Simulation summary

At the r2SCAN+rVV10 level, CsZnNpSe3 (Cmcm) shows a volume of 31 Å³ per atom.
According to r2SCAN+rVV10, LaPrI6 (Amm2, no. 38) has a volume of 39 Å³ per atom.
At the r2SCAN+rVV10 level, Nb3MoSe8 (Pm, no. 6) shows a volume of 22 Å³ per atom.
According to DFT-r2SCAN, MgFe2Al10 (Cmcm, no. 63) has a volume of 15 Å³ per atom.
According to DFT-r2SCAN, Co5Si2B (I4/mcm, no. 140) has a volume of 10 Å³ per atom.
According to DFT-r2SCAN, Zr2AgGa3 (Cm, no. 8) has a volume of 18 Å³ per atom.
At the DFT-r2SCAN level, Sr2Pt4AuGe3 (P-4m2) shows a volume of 20 Å³ per atom.
According to r2SCAN+rVV10, RbSb (P212121, no. 19) has a volume of 42 Å³ per atom. In experiments on RbSb (P212121), the volume is 42.17 Å³/atom (diffraction).